Simulation summary

Crystal	Space group	Case	expt.	Functional	Remark	Result
AuCu3-type MgPd3	-	Ce substitutional on Mg, 11.1% Ce	-	r2SCAN+SOC	-	density of states N(E) averaged over approximately E_F ± 0.4 eV 0.760 states/eV per atom
monoclinic zirconium(IV) oxide	P21/c, No. 14	-	formation enthalpy -1097 kJ/mol, or -3.791 eV/atom (298 K, NIST-JANAF thermochemical tables)	DFT (LDA)	doubtful: it includes the strain energy of another functional's geometry	E_f -3.82 eV atom⁻¹